Computed values

Q: What does DFT (PBE) give for Ba3HfTi2O9 (P4mm) (-3% uniaxial strain along [001])?
A: The volume is 13.5 Å³ per atom.

Q: What does SevenNet-0 (machine-learned potential) give for BaMgFeH6 (barium magnesium iron hydride) (No. 216)?
A: The volume is 10.8 Å³ per atom.

Q: What does DFT (PBEsol) give for HfZrVN3 (hafnium zirconium vanadium nitride) (No. 156) (remark: doubtful)?
A: The volume is 10.6 Å³ per atom.

Q: What does DFT (PBEsol) give for intermetallic Ag9InSn2 (No. 3) (remark: doubtful)?
A: The volume is 18.1 Å³ per atom.

As measured, unstrained HgS (F-43m) has a volume of 25.05 Å³/atom (diffraction).
Q: What does Stillinger-Weber (force field) give for mercury sulfide (No. 186) (-1.5% biaxial strain in the (10-10) plane)?
A: The volume is 24.8 Å³ per atom.

In the lab, unstrained RbAu (Pm-3m) shows a volume of 34.64 Å³/atom (diffraction).
Task: estimate the DFT (PBE) result for RbAu (Pm-3m) (-3% biaxial strain in the (001) plane).
Answer: volume 35.6 Å³ per atom

Q: What does DFT (PBE) give for intermetallic Cu2In5 (No. 139)?
A: The volume is 22.0 Å³ per atom.

Q: What does DFT (PBEsol) give for BaSrMn2O6 (barium strontium manganese oxide) (No. 187) (no spin)?
A: The volume is 12.3 Å³ per atom.

Experimentally, Cr (Fm-3m) has a volume of 12.46 Å³/atom (diffraction).
Q: What does DFT (PBE) give for fcc chromium?
A: The volume is 11.9 Å³ per atom.

Task: estimate the SevenNet-l3i5 (machine-learned potential) result for Mn2Fe2PdNi11 (Amm2) (+1% biaxial strain in the (100) plane).
Answer: volume 11.5 Å³ per atom

Task: estimate the SevenNet-l3i5 (machine-learned potential) result for Co2NiSi6 (Immm).
Answer: volume 12.9 Å³ per atom

Task: estimate the EAM (force field) result for intermetallic CoNiCu (No. 107) (+2% biaxial strain in the (100) plane).
Answer: volume 11.6 Å³ per atom

Task: estimate the DFT (PBE) result for intermetallic Dy6AuCd (No. 200) (at 6 GPa).
Answer: volume 25.1 Å³ per atom

Q: What does SCAN give for Ge2Si (No. 12) (+0.5% biaxial strain in the (001) plane)?
A: The volume is 22.0 Å³ per atom.

Q: What does r2SCAN meta-GGA give for intermetallic TiTaMo2 (No. 225)?
A: The volume is 16.3 Å³ per atom.

Task: estimate the DFT (PBEsol) result for AgCuAl2S4 (silver copper aluminum sulfide) (No. 82).
Answer: volume 19.3 Å³ per atom

Task: estimate the PET-OMat-S (machine-learned potential) result for AuScSeTe (P3m1) (at 2 GPa).
Answer: volume 27.7 Å³ per atom

Q: What does PET-MAD-S 1.6 (machine-learned potential) give for Co3PtGeSi3 (No. 146) (-1.2% biaxial strain in the (0001) plane)?
A: The volume is 11.7 Å³ per atom.

Q: What does GFN1-xTB (tight binding) give for In3Ga4AlP8 (indium gallium aluminum phosphide) (No. 6)?
A: The volume is 23.4 Å³ per atom.

Task: estimate the GFN1-xTB (tight binding) result for SnSi5Ge6 (No. 156) (+3% biaxial strain in the (0001) plane).
Answer: volume 24.9 Å³ per atom

Q: What does r2SCAN meta-GGA give for cubic perovskite calcium hafnate?
A: The volume is 13.6 Å³ per atom.

Q: What does PET-OMat-S (machine-learned potential) give for Na2Al2SiGe (No. 99)?
A: The volume is 21.3 Å³ per atom.

Q: What does DFT (PBE) give for Hf2ZrTiO8 (hafnium zirconium titanium oxide) (No. 21) (+3.6% biaxial strain in the (001) plane)?
A: The volume is 14.0 Å³ per atom.

Task: estimate the PET-OMat-S (machine-learned potential) result for BaCoHfO4 (I4mm).
Answer: volume 13.8 Å³ per atom

Task: estimate the DFT (PBEsol) result for MnVNP (No. 9) (-1.6% biaxial strain in the (001) plane).
Answer: volume 10.6 Å³ per atom

Task: estimate the MACE-MPA-0 (machine-learned potential) result for Co4SnGe (cobalt tin germanide) (No. 187).
Answer: volume 12.7 Å³ per atom

In the lab, unstrained Sb2Se2Te (R3m) shows a volume of 28.79 Å³/atom (diffraction).
Task: estimate the PBE+D3 result for Sb2Se2Te (No. 160) (+2% biaxial strain in the (0001) plane).
Answer: volume 29.2 Å³ per atom

Task: estimate the r2SCAN meta-GGA result for In2GaAlS6 (indium gallium aluminum sulfide) (No. 187).
Answer: volume 20.9 Å³ per atom

Task: estimate the rVV10 result for NbSi4C3Ge2 (No. 156).
Answer: volume 14.7 Å³ per atom

Task: estimate the DFT (PBEsol) result for MgMnTe2 (magnesium manganese telluride) (No. 8) (+0.75% uniaxial strain along [001]).
Answer: volume 31.5 Å³ per atom

Q: What does PBE+D3(BJ) give for SbVAs2F2 (No. 187)?
A: The volume is 16.6 Å³ per atom.

Q: What does DFT (PBE) give for Ni4GeSi3 (No. 146) (-1.2% biaxial strain in the (0001) plane)?
A: The volume is 11.8 Å³ per atom.